wurtzite InAs (space group P63mc)
functional: TASK
calculated largest energy gap near the Fermi level: 0.610 eV
calculated HOMO-LUMO energy gap ΔE_HL: 0.610 eV
experiment: InAs (wurtzite, P63mc): band gap 0.44 eV (nanostructure, 300 K, polarized photocurrent spectroscopy)

monoclinic TaRh (space group No. 10)
functional: DFT-PBEsol
volume per atom: 15.4 A^3/atom

BaFeRhP2 (space group I-4m2)
functional: DFT-HSE06
density of states within about 0.4 eV of the Fermi energy: 0.291 states/eV per atom
arithmetic mean of the Voigt and Reuss shear moduli: 62.50 GPa
E_Hill: 155.0 GPa
C11: 224.5 GPa
C12: 61.81 GPa
C13: 54.51 GPa

orthorhombic SrGa₂Al (space group No. 62)
functional: r²SCAN+D3(BJ)
calculated band-gap energy: 0.00 eV

trigonal U₂AsN₂ (112̄0) (space group No. 164), 5.7 Å film
functional: optB86b-vdW+SOC
remark: doubtful: the cells may be in different spin or electronic states, so their differences needn't come from the stated change
density of states within about 0.2 eV of the Fermi energy: 1.868 states/eV per atom
largest single-site spin moment (m_max): 1.094 Bohr magnetons
largest single-atom μ_orb (magnitude): 1.493 Bohr magnetons

cubic barium difluoride (space group No. 225), neutral hydrogen in an interstitial position, 24-atom cell, Ba-rich
functional: DFT-r2SCAN
energy of formation: 2.25 eV

monoclinic Ta₃NbV (space group No. 12)
functional: DFT-HSE06
density of states within about 0.2 eV of the Fermi energy: 1.144 states/eV per atom

tetragonal BaIrRhB₂ (space group No. 119)
functional: r²SCAN-L
density of states within about 0.4 eV of the Fermi energy: 0.269 states/eV per atom

monoclinic YInCu₂Sn₂S₆ (space group No. 5)
functional: optB88-vdW
enthalpy of formation: -0.88 eV atom⁻¹

CsK2OsO4 (space group I-4m2), (100) surface, 9.6 Å film
functional: DFT-r2SCAN
magnetization M: 0.12 Bohr magnetons per atom

Ba2PtAuAl4, (010) film, about 8 Å thick (on the ordered crystal's own axes)
functional: GAM
calculated band-gap energy: 0.00 eV

rhombohedral Ba₂LaTaO₆ (space group No. 148), lutetium-on-tantalum substitution, 1 in 4
functional: optB86b-vdW
remark: doubtful: it includes the strain energy of another functional's geometry
substitution energy E_sub: 3.92 eV

Y8C3NS4 (space group R-3m), Te substituting for S (site 2 of 2), 1 in 8
functional: rVV10
density of states within about 0.4 eV of the Fermi energy: 0.160 states/eV per atom

tetragonal TiMnO₄ (100) (space group No. 119), 7.4 Å film
functional: DFT-PBEsol
E_surf: 0.74 J m⁻²

orthorhombic Cd₂SiO₄ (cadmium orthosilicate) (space group No. 70)
functional: DFT-HSE06
enthalpy of formation: -1.92 eV atom⁻¹

monoclinic Ra₂Na₃AgSi₂S₈ (space group No. 3)
functional: HSE12s
calculated band-gap energy: 3.47 eV

monoclinic BaTi₂AlO₆ (space group No. 8), neutral hydrogen in an interstitial position, 30-atom cell, from the pure elements
functional: DFT-HSE06
remark: doubtful: it includes the strain energy of another functional's geometry
energy of formation: 1.85 eV

monoclinic SrHOI (space group No. 12), bromine-on-iodine substitution, 12.5% Br
functional: TASK
calculated largest energy gap near the Fermi level: 6.585 eV
calculated HOMO-LUMO energy gap ΔE_HL: 6.585 eV

tetragonal ZrPd₅In₄ (101) (space group No. 123), 13.0 Å film
functional: DFT-r2SCAN
calculated band-gap energy: 0.00 eV

tetragonal In₄PAs₂Sb (100) (space group No. 121), 15.4 Å film
functional: DFT-PBEsol
remark: doubtful
E_vac − E_F: 4.62 eV

triclinic Ba₃Sr₃Ca₈ (space group No. 2), neutral strontium on the calcium site (next to 4 Ba, 6 Ca and 2 Sr), 28-atom cell, from the pure elements
functional: DFT (LDA)
remark: doubtful: it includes the strain energy of another functional's geometry
energy of formation: -0.18 eV

Ti₂Pd₂Ag, (100) film, about 15 Å thick (on the ordered crystal's own axes), with Au for the outermost Pd
functional: DFT-PBEsol
magnetization M: 0.11 Bohr magnetons per atom

TaPd2 (space group I4/mmm), (001) surface, 8.4 Å film
functional: DFT-r2SCAN
density of states within about 0.2 eV of the Fermi energy: 0.863 states/eV per atom

monoclinic Hf₂TaSn₂Se₁₀ (space group No. 12), sheet, 1 layer
functional: r²SCAN+D3(BJ)
mean NN distance: 2.637 Å
geometric thickness (center to center of the outermost atoms): 3.216 Å
a: 3.725 Å
unit-cell edge length b: 33.28 Å

phi-AgIn2 (space group I4/mcm), Ta substituting for Ag, 1 in 8
functional: DFT-HSE06
remark: doubtful: it includes the strain energy of another functional's geometry
substitution energy E_sub: 1.61 eV

cubic In₃BN₄ (space group No. 215), silicon-on-boron substitution, 1 in 8
functional: vdW-DF3-opt2
calculated HOMO-LUMO energy gap ΔE_HL: 0.000 eV

hexagonal Sc₃Ru₂PdIn₃ (101̄0) (space group No. 189), 6.6 Å film
functional: PBEsol+DMFT
maximum PM-phase persistent d-shell moment: 0.106 Bohr magnetons
largest instantaneous d-shell magnetic moment: 1.472 Bohr magnetons
ratio of the quasiparticle effective mass to the band mass: 1.051

orthorhombic Ba₂MgAg₃Sn₄ (space group No. 21), bismuth-on-tin substitution (site 1 of 3), 1 in 12
functional: DFT-r2SCAN
substitution energy E_sub: -0.04 eV

ZrIrAs (space group P-6m2), (11-20) surface, 6.5 Å film
functional: DFT-r2SCAN
density of states within about 0.2 eV of the Fermi energy: 0.509 states/eV per atom

monoclinic PtTa₂S₆ (space group No. 12)
functional: HSE06+D3(BJ)
density of states within about 0.2 eV of the Fermi energy: 0.061 states/eV per atom

monoclinic Ta₃NbW₈ (space group No. 8)
functional: DFT-r2SCAN
average bond length from Ta to its 8 closest atoms: 2.795 Å
average bond length from Nb to its 8 closest atoms: 2.794 Å

rhombohedral CaCu₂Si (101̄0) (space group No. 166), 7.1 Å film
functional: DFT-HSE06
remark: doubtful: it includes the strain energy of another functional's geometry
E_surf: 1.30 J m⁻²